Simulation summary

Calculations on WSiC$_{2}$ in P$\bar{4}$m2, #115 (cell parameters taken from TiSiC$_{2}$) with PBEsol yield a mean density of states in a window of roughly ±0.2 eV centred on E$_{F}$ of 0.461 states/eV per atom.

With PBE, we obtain for Be in P63/mmc (-0.75% biaxial strain in the (10-10) plane) a mean density of states in a window of roughly ±0.2 eV centred on E$_{F}$ of 0.060 states/eV per atom, an intraband plasma frequency ω$_{p}$ (isotropic average) of 5.736 eV, a (ρλ)_avg over directions of 18.96 10⁻¹⁶ Ω m², a strain energy per atom of 1.030 meV atom⁻¹ and an average in-plane normal stress (+ tensile, − compressive) of -2.618 GPa.

Calculations on fcc Ca in Fm-3m (at 0.5 GPa) with optB88-vdW yield a mean density of states in a window of roughly ±0.2 eV centred on E$_{F}$ of 1.203 states/eV per atom, a ⟨v$_{F}$⟩ of 3.212 10⁵ m/s, an intraband plasma frequency ω$_{p}$ (isotropic average) of 3.642 eV and a (ρλ)_avg over directions of 12.38 10⁻¹⁶ Ω m².

Calculations on TaW$_{3}$ in Cmmm, #65 with PBEsol yield a mean density of states in a window of roughly ±0.2 eV centred on E$_{F}$ of 0.374 states/eV per atom, a ⟨v$_{F}$⟩ of 7.498 10⁵ m/s, an isotropic shear modulus μ (Hill approximation) of 131.5 GPa, a polycrystalline Young's modulus (Hill) of 343.0 GPa, an intraband plasma frequency ω$_{p}$ (isotropic average) of 6.720 eV and a (ρλ)_avg over directions of 10.07 10⁻¹⁶ Ω m².

Calculations on W$_{2}$PtAl$_{5}$ in P4/mmm, #123 with PBE yield a mean density of states in a window of roughly ±0.2 eV centred on E$_{F}$ of 0.529 states/eV per atom.

Calculations on fcc Ir in Fm-3m (+1.8% shear strain between [001] and [110]) with WC yield a mean density of states in a window of roughly ±0.2 eV centred on E$_{F}$ of 0.896 states/eV per atom, a ⟨v$_{F}$⟩ of 7.982 10⁵ m/s, an intraband plasma frequency ω$_{p}$ (isotropic average) of 10.78 eV and a (ρλ)_avg over directions of 3.654 10⁻¹⁶ Ω m². In the lab, Ir (Fm-3m) shows a product of resistivity and mean free path of 3.8 10⁻¹⁶ Ω m² (film, 295 K, by Fuchs' model, Fuchs-Sondheimer fit of resistivity against thickness).

Calculations on B2 MgAg with LDA (VWN) yield a mean density of states in a window of roughly ±0.2 eV centred on E$_{F}$ of 0.274 states/eV per atom and a ⟨v$_{F}$⟩ of 13.32 10⁵ m/s.

Calculations on Zr$_{2}$TaHfN$_{4}$ in P$\bar{6}$m2, #187 (cell parameters taken from Zr$_{2}$TaNbN$_{4}$) with PBE yield a mean density of states in a window of roughly ±0.2 eV centred on E$_{F}$ of 0.361 states/eV per atom.